DFT results

Task: estimate the DFT-r2SCAN result for cubic Sn6SiO8 (F-43m, No. 216).
Answer: calculated band gap 1.75 eV

Q: What does DFT-HSE06 give for Ba3In2Te4 (P-3m1)?
A: The calculated band gap is 1.28 eV.

Task: estimate the DFT-HSE06 result for stannite-type CuZn2GaS4.
Answer: calculated band gap 2.63 eV

Task: estimate the DFT-HSE06 result for alpha-Bi2Ti4O11.
Answer: calculated band gap 3.58 eV
In the lab, it shows an optical gap of 3.24 eV (monoclinic, powder, UV-Vis diffuse reflectance).

Task: estimate the r2SCANh result for orthorhombic TcB3O8 (P2_12_12_1, No. 19).
Answer: calculated band gap 3.83 eV

Q: What does DD-r2SCANH with spin-orbit coupling give for stetindite (CeSiO4)?
A: The calculated band gap is 3.54 eV.

Q: What does DFT-r2SCAN give for Sr9Sn3O2 (P-3m1)?
A: The calculated band gap is 0.16 eV.

Task: estimate the DFT-HSE06 result for monoclinic Li11Nb3WO15(O2) (Cm, No. 8).
Answer: calculated band gap 4.78 eV

Task: estimate the DFT-r2SCAN result for TlScS2 (R-3m).
Answer: calculated band gap 1.08 eV
Experimentally, TlScS2 (P63/mmc) has a band gap of 1.51 eV (optical).

Task: estimate the DFT-r2SCAN result for triclinic La16MnIr7O48 (P-1, No. 2).
Answer: calculated band gap 0.00 eV

Task: estimate the DFT-HSE06 result for monoclinic GdSn2TaV8O28 (Pc, No. 7).
Answer: calculated band gap 4.06 eV

Q: What does r2SCAN+rVV10 give for cubic ScAgSi (F-43m, No. 216)?
A: The calculated band gap is 0.40 eV.